r2SCAN+SOC gives CsLi2F3 [I4/mmm] an energy of formation of -3.01 eV/atom.
G0W0+BSE gives MgCd2WO6 [R3] (on the lattice of MgZn2WO6) a binding energy of the lowest direct exciton of 0.670 eV, an energy of the lowest bright exciton of 4.377 eV and a refractive index at 589 nm with excitons of 2.323.
DFT (r2SCAN) predicts that Rb2AgIrCl6 [P-3m1] has an energy of formation of -1.35 eV/atom.
DFT (LDA) predicts that Ga₃PSb₂ [P3m1] has an energy of formation of -0.18 eV/atom.
DFT-PBEsol predicts that BaFeRuSe₆ [P312] has an energy of formation of -0.51 eV/atom.
DFT (r2SCAN) predicts that La2Al3Sn [Pmm2] has a phonon-limited resistivity at 300 K of 41.8 μΩ cm.
BEEF-vdW predicts that Ag₂BZn₆ [Fm-3m] has a volume of 15.6 Å³/atom.
hybrid DFT (HSE06) predicts that CaCuF₆ [R-3] (-0.8% biaxial strain parallel to (0001)) (remark: doubtful: the average over energy may be far from the value at the Fermi level itself, and can even change the other way) has a density of states within about 0.2 eV of the Fermi level of 0.603 states/eV per atom.
CAM-B3LYP gives O₂Y [C2/m] (constrained to the LaO₂ lattice) a calculated band gap of 8.27 eV.
r2SCAN+D3(BJ) gives ordered Mg₀.₅Cd₀.₅Se₀.₅S₀.₅ [P1] a mean electron mass of 0.19 m_e.
DD-r2SCANH gives O₆Sc₂SrZr [P-3m1] a calculated smallest direct gap of 5.871 eV.
HSE06+D3(BJ) gives ordered CuSn₀.₅Si₀.₅O₃ [Pmm2] (remark: not the ground state) an energy of formation of -1.51 eV/atom.
MACE-MPA-0 (machine-learned potential) predicts that AuIr₂Sc₄ [R-3m] has a bulk modulus of 110 GPa.
DFT (r2SCAN) predicts that HfTiZn [P4/nmm] has a volume of 17.8 Å³/atom.
MACE-MPA-0 (machine-learned potential) gives ordered Ga₀.₂₅Al₀.₇₅As₀.₅P₀.₂₅Sb₀.₂₅ [Pm] a longitudinal speed of sound in a polycrystal of 5.390 km/s, a transverse speed of sound in a polycrystal of 2.869 km/s and an elastic Debye temperature of 330.2 K.
DFT-PBEsol predicts that ordered MgSe₀.₅Te₀.₅ [I-42d] (under 3 GPa pressure) has a lowest optical phonon at the zone centre (negative if imaginary) of 47.31 cm⁻¹, a mean lattice thermal conductivity at 300 K of 3.850 W/(m K), a lattice thermal conductivity across the c axis at 300 K of 3.924 W/(m K), a lattice thermal conductivity along the c axis at 300 K of 3.701 W/(m K) and a mean lattice thermal conductivity at 300 K with a single isotope of each element of 3.934 W/(m K).
hybrid DFT (HSE06) gives GeNiSrZn₂ [Cmcm] (remark: without LO-TO splitting) a top optical phonon of 242 cm-1.
DFT-PBEsol gives delafossite CuO₂Sc [R-3m] a shear modulus (Hill average) of 46.01 GPa, a Young's modulus (Hill average) of 125.1 GPa, an elastic constant C11 of 217.1 GPa, an elastic constant C12 of 71.86 GPa and an elastic constant C13 of 108.6 GPa.
Experiment gives MoSe2 (P63/mmc) a formation enthalpy of -234.2 kJ/mol (powder, 298.15 K, fluorine-combustion calorimetry). SevenNet-l3i5 (machine-learned potential) predicts that molybdenum diselenide (MoSe₂) [Pa-3] has an energy of formation of -0.24 eV/atom.
DFT (r2SCAN) gives Au₃BaSi [I4mm] a density of states within about 0.2 eV of the Fermi level of 0.418 states/eV per atom, a Drude plasma energy (mean over directions) of 3.964 eV, a Drude plasma energy (in the basal plane) of 3.874 eV, a Drude plasma energy (along c) of 4.140 eV, a resistivity times mean free path, ρλ (mean over directions) of 18.77 10⁻¹⁶ Ω m² and a resistivity times mean free path, ρλ (in the basal plane) of 19.60 10⁻¹⁶ Ω m².
r2SCAN+D3(BJ) predicts that CaZn2Al2Se6 [P1] has a mean electron mass of 0.25 m_e.
DFT (r2SCAN) predicts that As₂Ga₆P₃Sb [Cm] has a mean electron mass of 0.12 m_e.
r2SCAN+D3(BJ)-ATM predicts that Cs2OsO2Cl4 [C2/m] has an energy of formation of -1.56 eV/atom.
DFT-PBEsol gives silver zinc tin sulfide (Ag₂ZnSnS₄) [I-42m] (-1% biaxial strain parallel to (110)) an energy relative to the unstrained cell of 1.418 meV/atom and a mean in-plane stress, positive in tension of -1.019 GPa.
DFT (LDA) predicts that hafnium trisulfide (HfS₃) [P2₁/m] has a lowest optical phonon at the zone centre (negative if imaginary) of 74.54 cm⁻¹.
DFT-PBEsol predicts that SrCaZrPbO6 [R3] (+1.6% uniaxial strain along [1-100]) (remark: without LO-TO splitting) has a top optical phonon of 686 cm-1.
hybrid DFT (HSE06) gives AgCl₆Cu [P312] a volume of 21.7 Å³/atom.
DFT-PBEsol predicts that Br₂Cl₄CsLiSn [C2] has an energy of formation of -1.42 eV/atom.
HSE06+D3 predicts that At₂HLu [P6₃/mmc] (under 4 GPa pressure) has a lowest optical phonon at the zone centre (negative if imaginary) of 19.27 cm⁻¹.
optPBE-vdW predicts that FeCoSi2 [C2/m] has a density of states within about 0.4 eV of the Fermi level of 0.549 states/eV per atom, a spin polarisation near the Fermi level of 40.50 % and a largest spin moment on one atom of 0.602 μB.
hybrid DFT (HSE06) predicts that CuS₂Y [P2/m] has a calculated band gap of 2.13 eV.
In the lab, Ag3Sn (Pmmn) shows a formation enthalpy of -18.8 kJ/mol, or -0.0486 eV per atom (extrapolated from measurements at 327 to 427 K, at 298 K, by electromotive force measurements). rev-vdW-DF2 gives orthorhombic Ag₃Sn (remark: doubtful: it includes the strain energy of another functional's geometry) an energy of formation of -0.02 eV/atom.